DFT results

Bi2Te3, freestanding sheet by DFT-HSE06 => theoretical largest Eg near the Fermi energy 1.514 eV, theoretical energy gap between occupied and unoccupied states 1.514 eV
AgIO3 (P63), W on the I site, 16.7% W by DFT-HSE06 => theoretical largest Eg near the Fermi energy 3.019 eV, theoretical energy gap between occupied and unoccupied states 0.000 eV, cell spin magnetic moment 0.974 μ_B, largest on-site spin moment 0.068 μ_B; vs measured: undoped AgIO3 (Pca21): band gap 3.4 eV (approximate value)
ordered Sn0.125Si0.875 (P-4m2), neutral Sn-on-Si antisite defect (site 1 of 4), 32-atom cell by DFT-PBE => theoretical largest Eg near the Fermi energy 0.236 eV, theoretical energy gap between occupied and unoccupied states 0.236 eV
GaTe, In substituting for Ga in a sheet, 1 in 18 by DFT-PBEsol => theoretical largest Eg near the Fermi energy 1.534 eV, theoretical energy gap between occupied and unoccupied states 1.534 eV
TiPtGe (I-4m2), under +0.8% of biaxial strain in the (001) plane (on the ordered crystal's own axes) by DFT-PBEsol => theoretical largest Eg near the Fermi energy 0.833 eV, theoretical energy gap between occupied and unoccupied states 0.833 eV
In3GaAl2N6 (Cm) by DFT-r2SCAN => theoretical largest Eg near the Fermi energy 1.303 eV, theoretical energy gap between occupied and unoccupied states 1.303 eV
MgZn2O3 (P3m1), neutral O vacancy defect (site 5 of 6), 36-atom cell by DFT-PBE => theoretical largest Eg near the Fermi energy 1.585 eV, theoretical energy gap between occupied and unoccupied states 1.585 eV; vs measured: MgZn2O3 (alloy, P63mc): band gap 3.99 eV (film, optical transmission)
GeSi5 (I-4m2), neutral Si-on-Ge antisite defect, 30-atom cell by GFN1-xTB (tight binding) => theoretical largest Eg near the Fermi energy 0.488 eV, theoretical energy gap between occupied and unoccupied states 0.488 eV
Mg2Pd3O8 (P63mc), Cu on the Pd site, 1 in 6 by PBEsol0 => theoretical largest Eg near the Fermi energy 1.738 eV, theoretical energy gap between occupied and unoccupied states 1.738 eV
Ga3AlN4 (Amm2) by DFT-HSE06 => theoretical largest Eg near the Fermi energy 3.567 eV, theoretical energy gap between occupied and unoccupied states 3.567 eV; vs measured: Al0.25Ga0.75N (alloy): optical gap 4.2 eV (film, nanostructure, 10 K, approximate absorption edge, waveguide layer in GaN quantum dot heterostructure, photoluminescence excitation)
MgZnAl4O8 (I-4m2), Pb on the Al site, 1 in 8 by PBE+D3(BJ) => theoretical largest Eg near the Fermi energy 1.676 eV, theoretical energy gap between occupied and unoccupied states 0.000 eV
Pb3Se2Te (Immm), neutral Se-on-Pb antisite defect (site 1 of 2), 30-atom cell by PBE0@PBE => theoretical largest Eg near the Fermi energy 1.544 eV, theoretical energy gap between occupied and unoccupied states 1.544 eV
InAl2As3 (P3m1) by PBE0 => theoretical largest Eg near the Fermi energy 2.556 eV, theoretical energy gap between occupied and unoccupied states 2.556 eV
CdSn2O3 (C2/m) by r2SCAN+rVV10 => theoretical largest Eg near the Fermi energy 1.499 eV, theoretical energy gap between occupied and unoccupied states 1.499 eV
CrO3 (Ama2), N on the O site (site 1 of 3), 16.7% N by revPBE => theoretical largest Eg near the Fermi energy 0.839 eV, theoretical energy gap between occupied and unoccupied states 0.403 eV; vs measured: undoped CrO3 (Ama2): optical gap 2.0 eV
NbS2I2, Te on the I site in a sheet, 8.33% Te by HSE06@PBE => theoretical largest Eg near the Fermi energy 1.299 eV, theoretical energy gap between occupied and unoccupied states 0.980 eV, cell spin magnetic moment 1 μ_B, largest on-site spin moment 0.284 μ_B